Relaxed structures from a DFT study of interstitial N in Sb2Se3 (Pnma)

They can include metastable forms and reference structures, such as a clean host or a free molecule. Learned potentials proposed many of the starting structures, and made any amorphous part.

A periodic cell (NSb24Se36, charge +1), relaxed in HSE06:
61
Lattice="0 0 -11.609 0 -11.9659 0 -12.0115 0 0" pbc="T T T"
Sb -4.256 -8.918 -11.194
Sb -4.251 -4.925 -11.191
Sb -4.299 -0.952 -11.203
Se -10.436 -5.119 -10.942
Se -10.473 -1.343 -10.936
Se -10.32 -8.893 -10.84
Se -6.601 -8.935 -10.144
Se -6.611 -4.973 -10.143
Se -6.632 -0.978 -10.123
Sb -0.183 -11.61 -9.929
N -10.674 -10.271 -9.683
Sb -11.727 -3.233 -9.678
Sb -11.693 -7.005 -9.609
Se -3.516 -10.92 -9.399
Se -3.451 -6.946 -9.4
Se -3.48 -2.956 -9.395
Se -9.537 -10.699 -8.264
Se -9.578 -6.976 -7.96
Se -9.628 -3.118 -7.967
Sb -5.626 -10.913 -7.799
Sb -5.566 -6.926 -7.806
Sb -5.598 -2.941 -7.812
Se -0.705 -8.991 -7.201
Se -0.728 -1.064 -7.181
Se -0.696 -5.021 -7.107
Se -4.467 -8.932 -6.433
Se -4.459 -4.923 -6.432
Se -4.488 -0.943 -6.445
Sb -10.32 -9.047 -6.279
Sb -10.271 -5.076 -6.216
Sb -10.412 -1.199 -6.153
Sb -1.772 -10.936 -5.316
Sb -1.763 -6.963 -5.349
Sb -1.814 -2.987 -5.326
Se -7.622 -10.987 -5.227
Se -7.55 -6.978 -5.18
Se -7.578 -3.001 -5.189
Se -11.427 -11.006 -4.266
Se -11.397 -2.93 -4.316
Se -11.445 -6.986 -4.212
Sb -6.451 -8.998 -3.871
Sb -6.466 -0.998 -3.859
Sb -6.424 -4.988 -3.811
Se -2.479 -9.009 -3.466
Se -2.489 -4.962 -3.51
Se -2.529 -0.983 -3.483
Se -8.538 -8.969 -2.235
Sb -0.224 -8.845 -2.202
Se -8.534 -4.97 -2.224
Se -8.557 -0.98 -2.218
Sb -0.338 -1.05 -2.078
Sb -0.377 -4.98 -1.949
Se -5.387 -10.947 -1.503
Se -5.339 -6.955 -1.545
Se -5.359 -2.958 -1.514
Se -1.328 -10.922 -0.615
Se -1.427 -6.989 -0.638
Se -1.535 -3.001 -0.601
Sb -7.728 -10.953 -0.461
Sb -7.706 -2.994 -0.457
Sb -7.659 -6.969 -0.446

A periodic cell (NSb24Se36, net moment 1 μB), relaxed in HSE06 with forces of up to 0.23 eV/Å left:
61
Lattice="0 0 -11.609 0 -11.9659 0 -12.0115 0 0" pbc="T T T"
Sb -4.411 -9.085 -11.077
Sb -4.279 -4.975 -11.122
Sb -4.416 -0.833 -11.074
Se -10.506 -5.016 -10.954
Se -10.508 -8.996 -10.942
Se -10.5 -1.043 -10.945
Se -6.629 -4.983 -10.086
Se -6.721 -8.927 -9.951
Se -6.709 -1.051 -9.932
Sb -11.66 -10.999 -9.611
Sb -11.662 -7 -9.591
Sb -11.666 -3.025 -9.606
Se -3.518 -7.018 -9.381
Se -3.517 -2.946 -9.381
Se -3.508 -10.954 -9.261
Se -9.526 -10.984 -8.032
Se -9.513 -6.996 -8.039
Se -9.53 -3.002 -8.04
Sb -5.6 -2.993 -7.762
Sb -5.657 -10.948 -7.674
Sb -5.603 -6.934 -7.739
Se -0.627 -8.97 -7.28
Se -0.627 -4.976 -7.264
Se -0.629 -0.99 -7.27
Se -4.473 -8.935 -6.376
Se -4.452 -4.972 -6.374
Se -4.476 -0.984 -6.386
Sb -10.279 -8.993 -6.253
Sb -10.26 -5.014 -6.249
Sb -10.28 -1.027 -6.246
Sb -1.692 -10.941 -5.37
Sb -1.699 -2.985 -5.352
Sb -1.696 -6.936 -5.341
Se -7.533 -11.002 -5.152
Se -7.608 -6.949 -5.164
Se -7.625 -3.089 -5.168
Se -11.354 -10.966 -4.327
Se -11.344 -6.972 -4.331
Se -11.347 -3 -4.327
Sb -6.401 -8.988 -3.815
Sb -6.449 -5.007 -3.823
Sb -6.405 -1.051 -3.806
Se -2.454 -8.944 -3.578
Se -2.467 -4.969 -3.564
Se -2.463 -0.989 -3.59
Se -4.976 -10.99 -2.274
Se -8.552 -4.998 -2.187
Se -8.387 -9.105 -2.085
Se -8.394 -0.889 -2.086
Sb -0.358 -8.93 -1.96
Sb -0.355 -4.951 -1.96
Sb -0.36 -0.966 -1.979
Se -5.397 -7.033 -1.454
Se -5.393 -2.945 -1.46
N -5.616 -10.972 -0.569
Se -1.514 -10.929 -0.624
Se -1.529 -6.936 -0.627
Se -1.532 -2.954 -0.641
Sb -7.745 -6.987 -0.423
Sb -7.741 -3.022 -0.43
Sb -7.693 -10.982 -0.114

A periodic cell (NSb24Se36, charge -1), relaxed in HSE06 with forces of up to 0.10 eV/Å left:
61
Lattice="0 0 -11.609 0 -11.9659 0 -12.0115 0 0" pbc="T T T"
Sb -4.483 -9.137 -11.124
Sb -4.27 -4.975 -11.067
Sb -4.488 -0.802 -11.108
Se -10.528 -5.011 -10.956
Se -10.525 -1.045 -10.953
Se -10.514 -8.989 -10.947
Se -6.638 -4.989 -10.07
Se -6.745 -8.901 -9.907
Se -6.742 -1.073 -9.891
Sb -11.658 -10.994 -9.615
Sb -11.667 -6.996 -9.581
Sb -11.699 -3.032 -9.603
Se -3.512 -7.018 -9.381
Se -3.518 -2.953 -9.365
Se -3.528 -10.958 -9.28
Se -9.508 -6.994 -8.055
Se -9.553 -2.996 -8.061
Se -9.519 -10.982 -8.04
Sb -5.654 -10.947 -7.658
Sb -5.585 -6.936 -7.732
Sb -5.604 -3.001 -7.744
Se -0.607 -8.967 -7.281
Se -0.608 -4.968 -7.282
Se -0.62 -0.99 -7.28
Se -4.432 -8.943 -6.401
Se -4.46 -0.988 -6.396
Sb -10.251 -8.987 -6.255
Se -4.454 -4.97 -6.342
Sb -10.266 -1.033 -6.251
Sb -10.224 -4.997 -6.249
Sb -1.68 -10.944 -5.382
Sb -1.683 -6.934 -5.359
Sb -1.697 -2.987 -5.376
Se -7.638 -6.972 -5.194
Se -7.671 -3.088 -5.201
Se -7.494 -10.997 -5.129
Se -11.339 -2.999 -4.356
Se -11.341 -10.961 -4.338
Se -11.334 -6.968 -4.34
Sb -6.52 -5.012 -3.883
Sb -6.334 -8.994 -3.769
Sb -6.332 -1.032 -3.75
Se -2.44 -8.938 -3.598
Se -2.464 -4.965 -3.581
Se -2.451 -0.991 -3.614
Se -4.954 -11.015 -2.237
Se -8.583 -5.003 -2.182
Se -8.358 -9.127 -2.068
Se -8.358 -0.869 -2.062
Sb -0.349 -8.917 -1.982
Sb -0.356 -4.944 -1.976
Sb -0.362 -0.965 -1.979
Se -5.412 -7.015 -1.444
Se -5.411 -2.964 -1.446
Se -1.533 -6.929 -0.652
Se -1.548 -2.951 -0.66
Se -1.503 -10.923 -0.637
N -5.62 -10.972 -0.493
Sb -7.753 -6.99 -0.421
Sb -7.751 -3.026 -0.424
Sb -7.692 -10.98 -0.066

A periodic cell (NSb24Se36, charge -3), relaxed in HSE06 with forces of up to 0.13 eV/Å left:
61
Lattice="0 0 -11.609 0 -11.9659 0 -12.0115 0 0" pbc="T T T"
Sb -4.371 -4.957 -11.121
Se -10.424 -4.926 -11.137
Se -10.443 -1.077 -11.125
Sb -4.375 -1.035 -11.136
Se -10.548 -9.044 -10.972
Sb -3.478 -8.966 -10.763
N -1.537 -8.982 -10.152
Sb -0.407 -10.681 -10.13
Se -6.618 -8.988 -10.053
Sb -0.34 -7.332 -10.121
Se -6.703 -5.001 -10.031
Sb -11.666 -3.007 -10.02
Se -6.697 -1.002 -10.028
Se -3.554 -2.994 -9.341
Se -3.526 -11.153 -9.211
Se -3.533 -6.799 -9.193
Se -9.474 -10.974 -8.096
Se -9.471 -6.966 -8.096
Se -9.523 -2.991 -8.128
Sb -5.747 -10.933 -7.645
Sb -5.753 -6.945 -7.635
Sb -5.664 -2.955 -7.631
Se -0.486 -8.942 -7.163
Se -0.596 -4.98 -7.209
Se -0.593 -0.946 -7.225
Sb -10.027 -8.98 -6.423
Se -4.47 -8.939 -6.432
Sb -10.148 -5.03 -6.435
Se -4.474 -4.955 -6.39
Sb -10.145 -0.963 -6.441
Se -4.48 -0.954 -6.382
Sb -1.631 -10.962 -5.444
Sb -1.636 -6.896 -5.439
Sb -1.672 -2.933 -5.421
Se -7.456 -11.001 -5.06
Se -7.455 -7.027 -5.051
Se -7.468 -3.038 -5.118
Se -11.383 -2.973 -4.276
Se -11.366 -10.935 -4.223
Se -11.373 -6.966 -4.217
Sb -6.372 -9.024 -3.608
Se -2.51 -8.952 -3.616
Sb -6.361 -5.024 -3.635
Se -2.454 -4.935 -3.601
Sb -6.382 -1.044 -3.623
Se -2.462 -0.984 -3.606
Sb -0.294 -8.953 -2.329
Se -8.54 -5.016 -2.201
Se -8.564 -1.014 -2.193
Se -8.501 -8.996 -2.107
Sb -0.255 -4.867 -2.133
Sb -0.255 -1.071 -2.131
Se -5.401 -11.009 -1.442
Se -5.395 -6.967 -1.437
Se -5.466 -3.002 -1.409
Se -1.601 -11.058 -0.869
Se -1.566 -6.853 -0.851
Se -1.525 -2.958 -0.703
Sb -7.985 -3.02 -0.466
Sb -7.631 -10.904 -0.171
Sb -7.627 -7.08 -0.185

A periodic cell (NSb24Se36, charge -2, net moment 1 μB), relaxed in HSE06:
61
Lattice="0 0 -11.609 0 -11.9659 0 -12.0115 0 0" pbc="T T T"
Se -10.453 -4.956 -11.117
Sb -4.347 -4.965 -11.127
Se -10.471 -1.065 -11.105
Sb -4.345 -1.029 -11.137
Se -10.525 -9.011 -10.95
Sb -3.634 -8.971 -10.789
N -1.529 -8.964 -10.275
Sb -0.283 -7.254 -10.156
Sb -0.329 -10.701 -10.118
Se -6.557 -8.991 -10.078
Se -6.674 -5.008 -10.026
Sb -11.693 -3.013 -10.01
Se -6.663 -0.996 -10.025
Se -3.523 -2.993 -9.344
Se -3.507 -11.088 -9.193
Se -3.513 -6.868 -9.183
Se -9.491 -10.99 -8.132
Se -9.522 -6.948 -8.124
Se -9.537 -2.993 -8.136
Sb -5.641 -2.959 -7.67
Sb -5.738 -10.935 -7.618
Sb -5.75 -6.957 -7.616
Se -0.568 -8.977 -7.222
Se -0.619 -4.955 -7.19
Se -0.612 -0.975 -7.197
Sb -10.11 -8.979 -6.484
Sb -10.146 -0.963 -6.461
Se -4.482 -8.94 -6.382
Sb -10.159 -5.025 -6.437
Se -4.465 -4.967 -6.403
Se -4.462 -0.958 -6.389
Sb -1.673 -10.98 -5.422
Sb -1.677 -6.881 -5.417
Sb -1.667 -2.939 -5.386
Se -7.467 -11.002 -5.062
Se -7.47 -7.027 -5.057
Se -7.47 -3.039 -5.132
Se -11.39 -10.931 -4.223
Se -11.385 -6.98 -4.239
Se -11.384 -2.96 -4.225
Sb -6.369 -5.025 -3.665
Sb -6.386 -1.043 -3.654
Sb -6.372 -9.023 -3.614
Se -2.494 -8.954 -3.603
Se -2.467 -4.968 -3.575
Se -2.471 -0.96 -3.569
Sb -0.246 -8.952 -2.377
Se -8.518 -5.009 -2.179
Se -8.537 -1.018 -2.173
Se -8.504 -8.994 -2.105
Sb -0.25 -4.869 -2.118
Sb -0.255 -1.058 -2.11
Se -5.381 -11.007 -1.446
Se -5.37 -6.967 -1.44
Se -5.427 -3.001 -1.379
Se -1.59 -11.013 -0.829
Se -1.567 -6.872 -0.835
Se -1.529 -2.965 -0.709
Sb -7.924 -3.02 -0.45
Sb -7.62 -10.921 -0.198
Sb -7.613 -7.074 -0.21

A periodic cell (NSb24Se36, charge +1, net moment 2 μB), relaxed in HSE06 with forces of up to 0.15 eV/Å left:
61
Lattice="0 0 -11.609 0 -11.9659 0 -12.0115 0 0" pbc="T T T"
Sb -4.292 -4.855 -11.175
Se -10.487 -9.036 -10.96
Sb -4.299 -8.909 -10.991
Se -10.47 -5.05 -10.961
Se -10.488 -1.064 -10.959
Sb -4.387 -0.809 -11.045
Se -6.63 -4.956 -10.105
Se -6.674 -8.91 -9.984
Se -6.702 -0.99 -9.937
Sb -11.63 -11.03 -9.599
Sb -11.623 -7.038 -9.613
Sb -11.623 -3.062 -9.609
Se -3.508 -2.916 -9.358
Se -3.497 -6.95 -9.334
Se -3.504 -10.907 -9.23
Se -9.524 -11.019 -8.014
Se -9.517 -7.026 -8.011
Se -9.52 -3.043 -8.011
Sb -5.62 -2.965 -7.765
Sb -5.679 -10.911 -7.695
Sb -5.623 -6.904 -7.737
Se -0.634 -9.004 -7.28
Se -0.625 -5.018 -7.268
Se -0.633 -1.032 -7.275
Se -4.509 -8.905 -6.356
Se -4.451 -4.938 -6.405
Se -4.514 -0.958 -6.381
Sb -10.299 -9.041 -6.229
Sb -10.282 -5.06 -6.223
Sb -10.297 -1.07 -6.221
Sb -1.697 -10.999 -5.394
Sb -1.704 -6.981 -5.365
Sb -1.712 -3.043 -5.362
Se -7.6 -10.965 -5.171
Se -7.608 -6.916 -5.098
Se -7.597 -3.042 -5.133
Se -11.377 -11.005 -4.319
Se -11.368 -7.015 -4.313
Se -11.372 -3.029 -4.313
Sb -6.445 -0.992 -3.872
Sb -6.432 -8.954 -3.848
Sb -6.39 -4.974 -3.754
Se -2.476 -8.974 -3.597
Se -2.491 -5.008 -3.568
Se -2.482 -1.043 -3.597
Se -4.885 -10.96 -2.291
Se -8.523 -4.956 -2.182
Se -8.401 -9.079 -2.103
Se -8.414 -0.874 -2.108
Sb -0.406 -8.975 -1.967
Sb -0.389 -4.988 -1.961
Sb -0.406 -0.994 -1.962
Se -5.371 -6.999 -1.482
Se -5.38 -2.907 -1.446
N -5.585 -11.042 -0.667
Se -1.576 -10.963 -0.615
Se -1.547 -6.98 -0.617
Se -1.546 -2.991 -0.62
Sb -7.717 -6.966 -0.42
Sb -7.746 -2.986 -0.412
Sb -7.638 -10.97 -0.188

A periodic cell (NSb24Se36, charge +3), relaxed in DD-RSH-CAM with forces of up to 0.16 eV/Å left:
61
Lattice="0 0 -11.609 0 -11.9659 0 -12.0115 0 0" pbc="T T T"
Sb -4.303 -4.961 -11.282
Sb -4.27 -8.964 -11.217
Sb -4.299 -0.957 -11.208
Se -10.371 -5.115 -10.953
Se -10.516 -9.007 -10.92
Se -10.53 -0.957 -10.875
Se -6.644 -8.929 -10.133
Se -6.622 -4.983 -10.127
Se -6.624 -0.974 -10.065
Sb -11.815 -10.952 -9.696
Sb -11.77 -7.075 -9.591
Se -3.524 -10.956 -9.405
Se -3.462 -6.959 -9.432
Se -3.462 -2.998 -9.416
Sb -11.755 -2.82 -9.402
Se -9.57 -10.938 -8.059
Se -9.565 -6.941 -8.112
Se -9.488 -3.062 -8.092
Sb -5.639 -2.876 -7.991
Sb -5.611 -7.05 -7.931
Sb -5.614 -10.951 -7.743
Se -0.591 -1.057 -7.353
Se -0.674 -8.909 -7.241
Se -0.677 -4.964 -7.244
Se -4.445 -4.963 -6.535
Se -4.475 -8.946 -6.409
Se -4.515 -0.991 -6.434
Sb -10.286 -9.036 -6.297
Sb -10.267 -5.001 -6.307
Sb -10.232 -0.907 -6.288
Sb -1.75 -6.955 -5.371
Sb -1.725 -2.963 -5.279
Se -7.55 -11.033 -5.176
Sb -1.8 -10.916 -5.246
Se -7.565 -7.002 -5.188
Se -7.599 -3.13 -5.078
Se -11.334 -11.004 -4.429
Sb -6.003 -5.067 -4.364
Se -11.442 -6.861 -4.151
Se -11.38 -3.051 -4.131
Sb -6.4 -9.012 -3.847
Sb -6.401 -1.078 -3.812
Se -2.624 -4.935 -3.602
Se -2.468 -8.984 -3.517
Se -2.48 -0.95 -3.488
Se -8.547 -8.982 -2.239
Sb -0.366 -4.988 -2.214
Se -8.575 -1 -2.233
Se -8.954 -4.933 -2.071
Sb -0.286 -8.937 -1.933
Sb -0.307 -0.991 -1.933
Se -5.393 -10.98 -1.495
Se -5.369 -6.966 -1.526
Se -5.525 -3.036 -1.484
N -10.495 -5.446 -1.157
Se -1.43 -6.899 -0.685
Sb -7.803 -10.977 -0.553
Se -1.521 -10.922 -0.575
Se -1.351 -3.048 -0.635
Sb -7.662 -7.057 -0.38
Sb -7.83 -2.94 -0.342

A periodic cell (NSb24Se36, charge +2, net moment 1 μB), relaxed in DD-RSH-CAM with forces of up to 0.25 eV/Å left:
61
Lattice="0 0 -11.609 0 -11.9659 0 -12.0115 0 0" pbc="T T T"
Sb -4.267 -8.911 -11.152
Sb -4.273 -4.949 -11.155
Sb -4.237 -0.959 -11.083
Se -10.494 -8.989 -10.979
Se -10.513 -1.072 -10.97
Se -10.498 -5.105 -10.95
Sb -0.074 -7.047 -10.21
Se -6.673 -0.951 -10.178
Se -6.627 -8.936 -10.058
Se -6.617 -4.997 -10.024
Sb -11.69 -11.002 -9.657
Sb -11.726 -3.074 -9.681
Se -3.369 -6.968 -9.436
Se -3.485 -10.952 -9.33
Se -3.51 -2.934 -9.336
Se -9.513 -11.021 -8.085
Se -9.558 -3.059 -8.082
Sb -5.695 -6.912 -7.953
Sb -5.647 -10.925 -7.757
Se -9.123 -7.053 -7.829
Sb -5.678 -2.949 -7.748
Se -0.52 -8.949 -7.317
Se -0.646 -5.052 -7.324
Se -0.653 -1.027 -7.331
N -7.586 -6.593 -6.878
Se -4.583 -4.997 -6.465
Se -4.663 -8.866 -6.397
Sb -10.257 -1.065 -6.388
Se -4.503 -0.957 -6.378
Sb -10.213 -9.107 -6.201
Sb -10.345 -4.97 -6.205
Sb -1.738 -7.024 -5.485
Sb -1.733 -11.01 -5.421
Sb -1.77 -3.01 -5.446
Se -7.555 -11.032 -5.115
Se -7.564 -3.004 -5.146
Se -7.741 -6.939 -5.049
Se -11.408 -3.038 -4.379
Se -11.404 -11.018 -4.308
Se -11.425 -7.024 -4.334
Sb -6.361 -1.043 -3.809
Sb -6.348 -9.129 -3.741
Sb -6.356 -4.898 -3.732
Se -2.52 -9.006 -3.634
Se -2.522 -5.02 -3.644
Se -2.479 -1.03 -3.628
Se -8.543 -8.91 -2.259
Sb -0.33 -9.101 -2.206
Se -8.531 -4.997 -2.23
Sb -0.346 -4.935 -2.195
Se -8.54 -1.008 -2.214
Sb -0.383 -1.013 -1.972
Se -5.412 -10.924 -1.552
Se -5.357 -6.954 -1.454
Se -5.397 -2.994 -1.489
Se -1.558 -6.988 -0.819
Se -1.516 -10.978 -0.663
Se -1.533 -3.02 -0.673
Sb -7.754 -10.995 -0.465
Sb -7.741 -6.98 -0.437
Sb -7.761 -2.935 -0.441

A periodic cell (NSb24Se36, charge +1), relaxed in DD-RSH-CAM with forces of up to 0.16 eV/Å left:
61
Lattice="0 0 -11.609 0 -11.9659 0 -12.0115 0 0" pbc="T T T"
Sb -4.247 -8.922 -11.19
Sb -4.247 -4.928 -11.191
Sb -4.29 -0.953 -11.196
Se -10.438 -5.132 -10.955
Se -10.485 -1.35 -10.955
Se -10.31 -8.917 -10.815
Se -6.606 -8.937 -10.138
Se -6.613 -4.975 -10.136
Se -6.635 -0.977 -10.117
Sb -0.178 -11.609 -9.92
N -10.644 -10.306 -9.67
Sb -11.743 -3.246 -9.699
Sb -11.709 -7.018 -9.6
Se -3.505 -10.924 -9.389
Se -3.446 -6.945 -9.392
Se -3.475 -2.957 -9.39
Se -9.521 -10.712 -8.233
Se -9.575 -6.97 -7.963
Se -9.619 -3.108 -7.992
Sb -5.638 -10.912 -7.801
Sb -5.578 -6.924 -7.806
Sb -5.609 -2.94 -7.812
Se -0.705 -8.987 -7.21
Se -0.736 -1.044 -7.199
Se -0.699 -5.006 -7.115
Se -4.474 -8.932 -6.418
Se -4.462 -4.922 -6.422
Se -4.495 -0.94 -6.432
Sb -10.318 -9.03 -6.259
Sb -10.269 -5.057 -6.216
Sb -10.396 -1.18 -6.191
Sb -1.783 -10.938 -5.323
Sb -1.774 -6.956 -5.347
Sb -1.809 -2.982 -5.328
Se -7.62 -10.987 -5.24
Se -7.549 -6.977 -5.193
Se -7.572 -3.008 -5.199
Se -11.426 -11.002 -4.261
Se -11.392 -2.92 -4.307
Se -11.437 -6.98 -4.225
Sb -6.443 -8.993 -3.874
Sb -6.458 -1.002 -3.858
Sb -6.409 -4.993 -3.805
Se -2.487 -8.997 -3.468
Se -2.496 -4.955 -3.515
Se -2.544 -0.976 -3.483
Se -8.546 -8.966 -2.238
Sb -0.227 -8.865 -2.187
Se -8.537 -4.971 -2.229
Se -8.565 -0.983 -2.22
Sb -0.334 -1.045 -2.087
Sb -0.366 -4.989 -1.955
Se -5.38 -10.945 -1.504
Se -5.337 -6.959 -1.548
Se -5.36 -2.958 -1.518
Se -1.336 -10.919 -0.607
Se -1.426 -6.992 -0.62
Se -1.531 -3.006 -0.6
Sb -7.73 -10.952 -0.463
Sb -7.715 -2.995 -0.455
Sb -7.669 -6.97 -0.45

A periodic cell (NSb24Se36, net moment 1 μB), relaxed in DD-RSH-CAM with forces of up to 0.29 eV/Å left:
61
Lattice="0 0 -11.609 0 -11.9659 0 -12.0115 0 0" pbc="T T T"
Sb -4.407 -9.081 -11.081
Sb -4.274 -4.976 -11.126
Sb -4.412 -0.838 -11.077
Se -10.503 -5.018 -10.963
Se -10.495 -1.045 -10.952
Se -10.504 -8.997 -10.948
Se -6.627 -4.983 -10.076
Se -6.721 -8.928 -9.941
Se -6.71 -1.05 -9.922
Sb -11.672 -11.001 -9.622
Sb -11.674 -7 -9.601
Sb -11.678 -3.027 -9.617
Se -3.515 -7.02 -9.374
Se -3.515 -2.944 -9.373
Se -3.509 -10.954 -9.256
Se -9.529 -10.984 -8.038
Se -9.514 -6.997 -8.047
Se -9.533 -3.001 -8.048
Sb -5.612 -2.991 -7.753
Sb -5.667 -10.948 -7.664
Sb -5.614 -6.935 -7.73
Se -0.627 -8.97 -7.291
Se -0.629 -4.975 -7.276
Se -0.629 -0.99 -7.281
Se -4.468 -8.934 -6.368
Se -4.45 -4.971 -6.367
Se -4.472 -0.984 -6.377
Sb -10.274 -8.992 -6.249
Sb -10.255 -5.014 -6.247
Sb -10.275 -1.027 -6.242
Sb -1.696 -10.942 -5.374
Sb -1.703 -2.985 -5.355
Sb -1.7 -6.937 -5.345
Se -7.538 -11.003 -5.159
Se -7.611 -6.951 -5.176
Se -7.627 -3.088 -5.18
Se -11.353 -10.966 -4.317
Se -11.344 -6.972 -4.32
Se -11.346 -3.001 -4.316
Sb -6.388 -8.991 -3.822
Sb -6.442 -5.007 -3.836
Sb -6.392 -1.049 -3.813
Se -2.451 -8.944 -3.571
Se -2.465 -4.969 -3.557
Se -2.462 -0.988 -3.584
Se -4.975 -10.99 -2.266
Se -8.554 -4.998 -2.195
Se -8.388 -9.107 -2.092
Se -8.395 -0.886 -2.094
Sb -0.35 -0.965 -1.969
Sb -0.346 -8.929 -1.949
Sb -0.344 -4.95 -1.949
Se -5.398 -7.031 -1.465
Se -5.393 -2.948 -1.472
N -5.615 -10.972 -0.564
Se -1.52 -10.928 -0.616
Se -1.533 -6.935 -0.618
Se -1.535 -2.953 -0.634
Sb -7.75 -6.987 -0.42
Sb -7.746 -3.02 -0.427
Sb -7.695 -10.982 -0.115

A periodic cell (NSb24Se36, charge -1), relaxed in DD-RSH-CAM:
61
Lattice="0 0 -11.609 0 -11.9659 0 -12.0115 0 0" pbc="T T T"
Sb -4.478 -9.133 -11.126
Sb -4.265 -4.975 -11.074
Sb -4.483 -0.807 -11.109
Se -10.51 -8.991 -10.954
Se -10.525 -5.013 -10.965
Se -10.521 -1.048 -10.96
Se -6.636 -4.988 -10.06
Se -6.745 -8.902 -9.898
Se -6.743 -1.071 -9.881
Sb -11.67 -10.995 -9.626
Sb -11.677 -6.997 -9.591
Sb -11.712 -3.034 -9.614
Se -3.51 -7.021 -9.376
Se -3.518 -2.951 -9.359
Se -3.527 -10.959 -9.274
Se -9.509 -6.995 -8.062
Se -9.556 -2.994 -8.069
Se -9.521 -10.981 -8.046
Sb -5.595 -6.938 -7.725
Sb -5.615 -3 -7.737
Sb -5.664 -10.947 -7.647
Se -0.606 -8.967 -7.292
Se -0.61 -4.966 -7.294
Se -0.621 -0.99 -7.291
Se -4.429 -8.941 -6.393
Se -4.457 -0.988 -6.388
Sb -10.246 -8.987 -6.252
Se -4.453 -4.969 -6.335
Sb -10.219 -4.996 -6.248
Sb -10.261 -1.032 -6.247
Sb -1.685 -10.944 -5.386
Sb -1.688 -6.935 -5.363
Sb -1.702 -2.987 -5.38
Se -7.637 -6.975 -5.206
Se -7.671 -3.088 -5.214
Se -7.499 -10.999 -5.136
Se -11.341 -10.961 -4.327
Se -11.334 -6.968 -4.329
Se -11.339 -2.999 -4.345
Sb -6.51 -5.013 -3.893
Sb -6.324 -8.995 -3.775
Sb -6.321 -1.033 -3.756
Se -2.437 -8.939 -3.591
Se -2.461 -4.965 -3.575
Se -2.45 -0.99 -3.607
Se -4.953 -11.015 -2.23
Se -8.586 -5.003 -2.191
Se -8.361 -9.129 -2.075
Se -8.36 -0.866 -2.069
Sb -0.338 -8.917 -1.971
Sb -0.345 -4.943 -1.965
Sb -0.351 -0.964 -1.968
Se -5.412 -7.013 -1.454
Se -5.412 -2.966 -1.456
Se -1.551 -2.949 -0.653
Se -1.51 -10.922 -0.629
Se -1.536 -6.928 -0.644
N -5.618 -10.972 -0.488
Sb -7.759 -6.991 -0.418
Sb -7.757 -3.024 -0.421
Sb -7.692 -10.98 -0.068

A periodic cell (NSb24Se36, charge -3), relaxed in DD-RSH-CAM with forces of up to 0.12 eV/Å left:
61
Lattice="0 0 -11.609 0 -11.9659 0 -12.0115 0 0" pbc="T T T"
Sb -4.36 -4.957 -11.115
Se -10.424 -4.934 -11.138
Se -10.443 -1.073 -11.125
Sb -4.364 -1.035 -11.13
Se -10.549 -9.049 -10.984
Sb -3.47 -8.965 -10.758
Sb -0.414 -10.681 -10.121
Se -6.602 -8.988 -10.052
N -1.535 -8.982 -10.137
Sb -0.342 -7.335 -10.111
Se -6.705 -4.999 -10.031
Sb -11.675 -3.009 -10.019
Se -6.698 -1.006 -10.028
Se -3.547 -2.995 -9.337
Se -3.518 -11.16 -9.206
Se -3.526 -6.793 -9.186
Se -9.472 -10.971 -8.1
Se -9.469 -6.966 -8.099
Se -9.519 -2.991 -8.133
Sb -5.762 -10.93 -7.643
Sb -5.77 -6.947 -7.634
Sb -5.673 -2.953 -7.619
Se -0.484 -8.94 -7.165
Se -0.596 -4.973 -7.217
Se -0.593 -0.949 -7.233
Sb -10.02 -8.98 -6.415
Se -4.471 -8.937 -6.427
Sb -10.145 -5.028 -6.43
Se -4.474 -4.955 -6.383
Sb -10.141 -0.965 -6.439
Se -4.479 -0.951 -6.372
Sb -1.638 -10.962 -5.449
Sb -1.644 -6.898 -5.444
Sb -1.679 -2.935 -5.435
Se -7.457 -11.003 -5.069
Se -7.458 -7.026 -5.06
Se -7.474 -3.039 -5.121
Se -11.38 -2.971 -4.283
Se -11.363 -10.937 -4.228
Se -11.371 -6.962 -4.222
Sb -6.364 -9.025 -3.609
Se -2.509 -8.952 -3.623
Sb -6.351 -5.024 -3.631
Se -2.454 -4.933 -3.605
Sb -6.372 -1.045 -3.617
Se -2.46 -0.983 -3.61
Sb -0.292 -8.954 -2.316
Se -8.544 -5.023 -2.198
Se -8.568 -1.007 -2.189
Se -8.51 -8.997 -2.112
Sb -0.247 -4.869 -2.136
Sb -0.246 -1.068 -2.135
Se -5.401 -11.009 -1.452
Se -5.394 -6.968 -1.446
Se -5.469 -3.002 -1.413
Se -1.607 -11.056 -0.871
Se -1.571 -6.853 -0.851
Se -1.528 -2.955 -0.698
Sb -7.991 -3.021 -0.451
Sb -7.641 -10.91 -0.179
Sb -7.636 -7.076 -0.194
